## defect chalcopyrite CdAl2Te4 (space group I-4)
LDA results
hole eff. mass (directional harmonic avg.): 0.267 m_e

## ordered Cs₀.₅Li₀.₅AuCl₃ (space group I4̄m2)
PBE results
hole eff. mass (directional harmonic avg.): 0.186 m_e

## ordered Mg₀.₆₂₅Zn₀.₃₇₅S₀.₅Se₀.₅ (space group Cm), using the Cd₅Zn₃S₄Se₄ cell parameters
r²SCAN results
hole eff. mass (directional harmonic avg.): 0.586 m_e

## ordered Cd₀.₅Hg₀.₅Cl₂ (space group C2/m)
PBE results
hole eff. mass (directional harmonic avg.): 1.299 m_e

## Ga₂YN₃ (space group Immm)
PBE results
remark: doubtful
hole eff. mass (directional harmonic avg.): 0.303 m_e

## Pb₄HfO₆ (space group R3̄c)
PBEsol results
hole eff. mass (directional harmonic avg.): 0.816 m_e

## TiSiO4 (space group P2), -1.2% uniaxial strain along [010]
PBEsol results
remark: doubtful
hole eff. mass (directional harmonic avg.): 1.986 m_e

## 4H-SiC (space group P63mc), +3% biaxial strain in the (0001) plane
PBE+D3 results
hole eff. mass (directional harmonic avg.): 0.523 m_e
experiment: unstrained SiC (4H, P63mc): hole mass 1 m_e (density-of-states)

## KSrLaTeO₆ (space group F4̄3m)
r²SCAN results
remark: doubtful
hole eff. mass (directional harmonic avg.): 1.772 m_e

## ordered GeSe₀.₅Te₀.₅, atomically thin sheet, uniaxial strain of +2% in the sheet plane, transverse to the shortest primitive vector
LDA results
hole eff. mass (directional harmonic avg.): 0.195 m_e

## GaInO₃ (space group R3c)
PBE results
hole eff. mass (directional harmonic avg.): 1.570 m_e

## YSc₃Al₂N₆ (space group C2), (001) biaxial strain, ε = +1%
PBEsol results
hole eff. mass (directional harmonic avg.): 0.396 m_e

## BiSbS₃ (space group C2), +3% (001) biaxial strain, out-of-plane dimension fixed
PBEsol results
hole eff. mass (directional harmonic avg.): 0.720 m_e
strain energy: 5.343 meV/atom
average in-plane stress (tensile positive): 1.072 GPa

## Na₃AgO (space group Pm3̄m)
LDA results
remark: doubtful: the gap is so narrow that the bands may be inverted
hole eff. mass (directional harmonic avg.): 0.285 m_e

## thortveitite-type Ca₂As₂O₇ (space group C2/m)
PBEsol results
remark: doubtful
hole eff. mass (directional harmonic avg.): 1.963 m_e

## ordered Zn₂Ge₀.₅Si₀.₅O₄ (space group I4̄), uniaxial [110] strain of +2%, laterally clamped
PBE results
remark: doubtful
hole eff. mass (directional harmonic avg.): 3.539 m_e

## Sb₂Se₃ (space group Pnma), -0.75% [010] uniaxial strain
LDA results
hole eff. mass (directional harmonic avg.): 0.405 m_e

## Sn2ZrTiO6 (space group R3m)
PBEsol results
hole eff. mass (directional harmonic avg.): 0.686 m_e
energy relative to the P4/mmm phase: -118.9 meV/atom

## Hf₃Ge₃Si₆N₁₆ (space group P1)
SCAN results
hole eff. mass (directional harmonic avg.): 2.207 m_e

## ordered Ge₀.₅Sn₀.₂₅Si₀.₂₅O₂ (space group Pm), (001) biaxial strain, ε = -1%
PBEsol results
hole eff. mass (directional harmonic avg.): 1.451 m_e
strain energy: 2.269 meV/atom
average in-plane stress (tensile positive): -3.537 GPa

## ordered Ga₀.₁₂₅Al₀.₈₇₅As₀.₅Sb₀.₅ (space group Cm), (100) biaxial strain, ε = +3%
PBEsol results
remark: doubtful: the gap is so narrow that the bands may be inverted
hole eff. mass (directional harmonic avg.): 0.140 m_e

## YTaO₄ (space group P2₁), (001) biaxial strain, ε = +0.8%
PBE results
hole eff. mass (directional harmonic avg.): 1.880 m_e
average in-plane stress (tensile positive): 2.541 GPa

## ZnTiO₃ (space group R3̄), using the CdTiO₃ cell parameters
PBEsol results
remark: doubtful
hole eff. mass (directional harmonic avg.): 1.948 m_e

## MgIn2SiO6 (space group I4/m)
r²SCAN results
remark: doubtful
hole eff. mass (directional harmonic avg.): 2.283 m_e

## Mg2Pb (space group Fm-3m), at 2 GPa
r²SCAN results
remark: doubtful: the gap is so narrow that the bands may be inverted
hole eff. mass (directional harmonic avg.): 0.105 m_e
experiment: Mg2Pb (Fm-3m) at ambient pressure: hole mass 0.35 m_e

## Mg6Zn2Te7Se (space group Imm2), -2.25% biaxial strain in the (001) plane
PBEsol results
hole eff. mass (directional harmonic avg.): 0.417 m_e
strain energy: 4.510 meV/atom
average in-plane stress (tensile positive): -1.555 GPa

## InAlN2 (space group Cm)
LAK results
hole eff. mass (directional harmonic avg.): 1.476 m_e

## wurtzite MgO
PBE+D3(BJ)-ATM results
hole eff. mass (directional harmonic avg.): 1.020 m_e

## GeO, sheet
PBE results
hole eff. mass (directional harmonic avg.): 1.849 m_e

## Li₃CuB₄C₄ (space group P2/m)
PBE results
remark: doubtful: the gap is so narrow that the bands may be inverted
hole eff. mass (directional harmonic avg.): 0.381 m_e

## Ga6NP5 (space group C222)
PW91 results
hole eff. mass (directional harmonic avg.): 0.194 m_e

## cubic CsPbBr3 (space group Pm-3m), +1.5% biaxial strain in the (001) plane
LDA results
hole eff. mass (directional harmonic avg.): 0.120 m_e
average in-plane stress (tensile positive): 0.921 GPa
experiment: unstrained CsPbBr3 (Pnma): hole mass 0.24 m_e (single crystal, angle-resolved photoelectron spectroscopy)